Simulation summary

We ran rev-vdW-DF2 on NbPt2Ni (space group I4/mmm) and found that its calculated band gap is 0.0 eV.
When CoAgInSb (space group #31) is calculated with DFT-PBEsol, the calculated band gap is 0.0 eV.
We ran HSE12s on AgGaSe2O8 (space group C2/m) (+1.2% uniaxial strain along [001]) and found that its calculated band gap is 3.7 eV.
When Y6NiGe2 (space group #189) ((10-10) plane strained biaxially by +1%) is calculated with HISS, the calculated band gap is 0.0 eV.
When Ba2TlSbO6 (space group #225) is calculated with DFT-HSE06, the calculated band gap is 1.1 eV.
We ran WC on Ti4FeRh (space group #123) (uniaxially strained by -1% along [110]) and found that its calculated band gap is 0.0 eV.
We ran DFT-HSE06 on Pb2Mg2SSe3 (space group #99) and found that its calculated band gap is 1.5 eV.
When SrZnO2 (space group #166) ((10-10) plane strained biaxially by -2%) is calculated with DFT-HSE06, the calculated band gap is 3.8 eV. As measured, SrZnO2 (Pnma) has a band gap of 3.95 eV (nanostructure, optical absorption edge).
We ran DFT (LDA) on TiRuRhAl (space group #216) (+2.4% (110) biaxial strain, out-of-plane dimension fixed) and found that its calculated band gap is 0.0 eV.
We ran DFT (LDA) on C3H3BrN2S3 (space group #11) ((001) plane strained biaxially by -1%) and found that its calculated band gap is 1.5 eV.
We ran HSE06+D3 on C6FI2N3O6 (space group #5) and found that its calculated band gap is 3.1 eV.
We ran vdW-DF2 on BaSrIrMg (space group #160) (+2.4% (0001) biaxial strain, out-of-plane dimension fixed) and found that its calculated band gap is 0.0 eV.
We ran DFT-r2SCAN on NiCuGaAl (space group F-43m) and found that its calculated band gap is 0.0 eV.
We ran rVV10 on GeH3Cl (space group #36) (1 GPa) and found that its calculated band gap is 4.2 eV.
We ran DFT-HSE06 on Ca3InNSb2 (space group #71) and found that its calculated band gap is 0.0 eV.
We ran DFT-HSE06 on Ni4Au3 (space group #139) and found that its calculated band gap is 0.0 eV.
We ran WC on Ti3Pd5 (space group #123) (uniaxially strained by +2.4% along [100]) and found that its calculated band gap is 0.0 eV.
We ran WC on PbCdSn4S6 (space group #10) and found that its calculated band gap is 0.0 eV.
We ran HSE06+D3 on C4Br4S3 (space group #2) ((010) plane strained biaxially by +1.5%) and found that its calculated band gap is 2.7 eV.
When Zn3S2Se (space group P63mc) (at 4 GPa) is calculated with DFT-HSE06, the calculated band gap is 3.1 eV.
We ran DFT-HSE06 on Cs2PtIClBr2 (space group Pm) and found that its calculated band gap is 2.9 eV.
We ran DFT-HSE06 on ZnMgSe2 (space group P1) and found that its calculated band gap is 2.9 eV.
When 2H-TaS2 (uniaxially strained by -1.2% along [1-100]) is calculated with HSE06+D3(BJ), the calculated band gap is 0.0 eV.
When Ba3Hf2S7 (space group #139) (under +1.2% shear between [110] and [001]) is calculated with DFT-HSE06, the calculated band gap is 1.5 eV.